First-principles data

We ran HSE12 on BaTiV₂O₈ in P-3m1 and found that its computed smallest direct gap is 4.195 eV. When InGaS₃ in Cmc2₁ (+1.2% (010) biaxial strain) is calculated with HSE06+D3(BJ), the computed smallest direct gap is 2.736 eV. As measured, unstrained InGaS3 (P61) has a band gap of 2.73 eV (imaging spectroscopic ellipsometry). We ran revTPSS on Cs₅AuO₂Te in P4/mmm (+1.5% strain applied along the [001] axis) and found that its computed smallest direct gap is 1.427 eV. We ran HSE06 on Y₃Cu₃SeS₅ in P31m and found that its computed smallest direct gap is 2.980 eV and its hole mass (harmonic mean over directions) is 1.243 m_e. When CGa₄Br₆O in R3m (pressure: 1 GPa) is calculated with HSE06+D3, the computed smallest direct gap is 3.240 eV. When Hg2Cd3S3Se2 in Imm2 is calculated with HSE06, the computed smallest direct gap is 1.080 eV. When ordered PbCd₂Se₁.₅Te₁.₅ in Cm is calculated with HSE06, the computed smallest direct gap is 1.747 eV. When LiNbO3-type zinc metagermanate in R3c is calculated with HSE06, the computed smallest direct gap is 3.627 eV and the median energy of the optical transitions is 11.84 eV. When CuLuTe₂ in R-3m is calculated with vdW-DF-cx, the computed smallest direct gap is 1.078 eV. We ran WC on bcc argon in Im-3m and found that its computed smallest direct gap is 8.785 eV. Experiment gives Ar (solid, Fm-3m) a band gap of 14.16 eV. We ran B3LYP on strontium orthosilicate in I4/mmm and found that its computed smallest direct gap is 6.730 eV. We ran HSE06 on ordered GaSi₀.₅Ge₀.₅O₃ in P31m (pressure: 9 GPa) and found that its computed smallest direct gap is 5.371 eV and its hole mass (harmonic mean over directions) is 0.906 m_e.